Compound  Space group  System  Functional  Remark  Result  lab value
RuCoCu2  Fm-3m  in the RuCoAl2 lattice  PBE  -  density of states within about 0.2 eV of the Fermi level 1.062 states/eV per atom; mean Fermi velocity 2.554 10⁵ m/s; spin polarisation near the Fermi level -46.76 %; largest spin moment on one atom 1.789 μB; Drude plasma energy (mean over directions) 4.337 eV; resistivity times mean free path, ρλ (mean over directions) 8.757 10⁻¹⁶ Ω m²  -
AgSb2Au  Cmmm  external pressure of 1.5 GPa  r²SCAN+D3(BJ)  -  density of states within about 0.2 eV of the Fermi level 0.363 states/eV per atom; mean Fermi velocity 12.91 10⁵ m/s  -
Ru5PdGe2Si  Amm2  -  PBEsol  -  density of states within about 0.2 eV of the Fermi level 0.857 states/eV per atom  -
cubic perovskite CaNbO3  Pm-3m  on the lattice of SrNbO3  PBEsol  -  density of states within about 0.2 eV of the Fermi level 0.249 states/eV per atom  -
cubic Laves phase ZrMo2  -  under uniaxial strain of -0.8% in the [110] direction  r²SCAN+rVV10  -  density of states within about 0.2 eV of the Fermi level 0.510 states/eV per atom  -
Nb3In  Pm-3n  -  PBEsol  -  density of states within about 0.2 eV of the Fermi level 1.557 states/eV per atom  -
ScCu2PS2  I4/mmm  -  optB86b-vdW  -  density of states within about 0.2 eV of the Fermi level 0.739 states/eV per atom  -
IrPd2NiGe4  Pm  -  optB86b-vdW  -  density of states within about 0.2 eV of the Fermi level 0.282 states/eV per atom  -
hexagonal Sb2Te  P-3m1  +1% biaxial strain in the (0001) plane  r²SCAN+rVV10  doubtful  density of states within about 0.2 eV of the Fermi level 0.087 states/eV per atom  -
L12 Ni3Pt  Pm-3m  -  PBEsol  -  density of states within about 0.2 eV of the Fermi level 1.628 states/eV per atom; mean Fermi velocity 2.543 10⁵ m/s; spin polarisation near the Fermi level -61.38 %; largest spin moment on one atom 0.680 μB; Drude plasma energy (mean over directions) 6.641 eV; resistivity times mean free path, ρλ (mean over directions) 4.464 10⁻¹⁶ Ω m²  -
In2GaBSb4  Pm  -  LDA  -  density of states within about 0.2 eV of the Fermi level 0.054 states/eV per atom  -
In2Ga2N3As  P3m1  -  r²SCAN+D3(BJ)  doubtful: the k-mesh, or the interpolation on it, may be too coarse  density of states within about 0.2 eV of the Fermi level 0.151 states/eV per atom  -
ordered HgTe0.6S0.4  I4/mmm  -  PBE  -  density of states within about 0.2 eV of the Fermi level 0.455 states/eV per atom  -
TaWMo2C4  P-6m2  under uniaxial strain of -1.5% in the [1-100] direction  AM05  -  density of states within about 0.2 eV of the Fermi level 0.298 states/eV per atom  -
AlV  P-6m2  (0001)-plane biaxial strain: -0.75%  LDA  -  density of states within about 0.2 eV of the Fermi level 0.678 states/eV per atom; energy relative to the unstrained cell 1.706 meV/atom; mean in-plane stress, positive in tension -2.824 GPa  -
BaLaTi2O6  Fm-3m  +1.12% shear strain between [001] and [110]  LDA  -  density of states within about 0.2 eV of the Fermi level 0.244 states/eV per atom; energy relative to the unstrained cell 0.482 meV/atom; shear stress 1.152 GPa  -
LuCu2In  Fm-3m  in the LuAu2In lattice  PBE  -  density of states within about 0.2 eV of the Fermi level 0.419 states/eV per atom; mean Fermi velocity 7.217 10⁵ m/s  -
Pd2AuBi  Fm-3m  -  LDA  -  density of states within about 0.2 eV of the Fermi level 0.357 states/eV per atom; mean Fermi velocity 8.046 10⁵ m/s  -
YAl2  Fd-3m  -  PW91  -  density of states within about 0.2 eV of the Fermi level 0.589 states/eV per atom  -
Si2CGe  Pmm2  -  PBEsol+D3  -  density of states within about 0.2 eV of the Fermi level 0.172 states/eV per atom; mean Fermi velocity 5.399 10⁵ m/s  -
AlCu  P-1  under uniaxial strain of -2% in the [001] direction  r²SCAN+D4  -  density of states within about 0.2 eV of the Fermi level 0.198 states/eV per atom  -
Ba2FeWO6  Fm-3m  -  PBEsol  -  density of states within about 0.2 eV of the Fermi level 0.233 states/eV per atom; spin polarisation near the Fermi level -100 %; largest spin moment on one atom 3.652 μB  Ba2FeWO6 (I4/m): ordered moment = 3.49 μB (for Fe, 10 K, neutron powder diffraction)
antiperovskite Cr3GaN  Pm-3m  (001)-plane biaxial strain: +2%  PBEsol  -  density of states within about 0.2 eV of the Fermi level 1.037 states/eV per atom; energy relative to the unstrained cell 14.09 meV/atom; mean in-plane stress, positive in tension 10.29 GPa  -
Al3Te2S  I4/mmm  external pressure of 3 GPa  LDA  -  density of states within about 0.2 eV of the Fermi level 0.393 states/eV per atom  -
Ca2CuSbO4  P4/mmm  external pressure of 10 GPa  PBE  -  density of states within about 0.2 eV of the Fermi level 0.195 states/eV per atom  -
SbVCl4I4  Pmmm  [100], [001] shear strain component = +3%  PBE+D3(BJ)  -  density of states within about 0.2 eV of the Fermi level 0.386 states/eV per atom; spin polarisation near the Fermi level 34.36 %; largest spin moment on one atom 1.046 μB; energy relative to the unstrained cell 0.987 meV/atom; shear stress 0.353 GPa  -
In2HfNbSi2  P-3m1  -  PBE  -  density of states within about 0.2 eV of the Fermi level 0.399 states/eV per atom  -
NbWMoNi  F-43m  -  LDA  -  density of states within about 0.2 eV of the Fermi level 1.235 states/eV per atom; mean Fermi velocity 2.586 10⁵ m/s  -
MnFePtNi  Cmmm  -  LDA  doubtful  density of states within about 0.2 eV of the Fermi level 1.272 states/eV per atom  -
MoReSSe3  P3m1  external pressure of 1 GPa  SCAN  -  density of states within about 0.2 eV of the Fermi level 0.509 states/eV per atom  -
ordered W0.5Mo0.5Si2  C2/m  [001], [010] shear strain component = +4.5%  PW91  -  density of states within about 0.2 eV of the Fermi level 0.082 states/eV per atom  -
RuNbO4  Cmmm  external pressure of 15 GPa  PBE  -  density of states within about 0.2 eV of the Fermi level 0.646 states/eV per atom; spin polarisation near the Fermi level -11.45 %  -